Simulation summary

PbCdTe2 [P4/mmm, #123], at a pressure of 1.5 GPa
functional: DFT-PBE
volume per atom: 30.8 Å3/atom

Zr4CoPt3Si4 [Pm, #6]
functional: DFT (r2SCAN)
N(E) within ~0.4 eV of E_F: 0.400 states/eV per atom

InGaO3 [R-3, #148], (0001) plane strained biaxially by -2.4%
functional: PET-MAD-S 1.6 (machine-learned potential)
volume per atom: 10.8 Å3/atom
measured: unstrained InGaO3 (P63/mmc): volume = 11.42 Å³/atom (diffraction)

Ta2W2Mo3 [C2/m, #12]
functional: PET-OMat-S (machine-learned potential)
compression modulus: 247 GPa

SnSi3CGe3 [Cm], -0.75% uniaxial strain along [010]
functional: DFT-PBE
total energy per atom referenced to zero strain: 0.247 meV atom⁻¹
uniaxial stress σ (positive in tension): -0.434 GPa

ordered Sn0.5Si0.5O2 [Cmmm, #65]
functional: DFT-PBEsol
longest center-to-vertex distance in the O coordination polyhedron: 2.287 Å

zinc silicate phase II, (001) plane strained biaxially by -1%
functional: DFT-PBE
calculated direct gap E_g,dir: 2.743 eV
measured: unstrained Zn2SiO4 (willemite, R-3): band gap = 5.4 eV

TiSi2O6 [C222]
functional: PBE0
calculated E_gap: 6.81 eV

Hf3N2O3 [Cmcm], -1.5% uniaxial strain along [100]
functional: DFT-PBEsol
harmonic average of the effective mass of holes over crystal directions: 0.848 m0
total energy per atom referenced to zero strain: 2.303 meV atom⁻¹
uniaxial stress σ (positive in tension): -3.528 GPa

ordered In0.5Al0.5Sb [P-4m2, #115]
functional: PBE+D4
harmonic average of the effective mass of holes over crystal directions: 0.087 m0

BaSrLaRuO6 [R3, #146], (0001) plane strained biaxially by -1.5%
functional: DFT-PBE
volume per atom: 15.4 Å3/atom

CoCu3Al3 [R3m, #160], (0001) plane strained biaxially by -1.2%
functional: DFT-PBEsol
volume per atom: 12.4 Å3/atom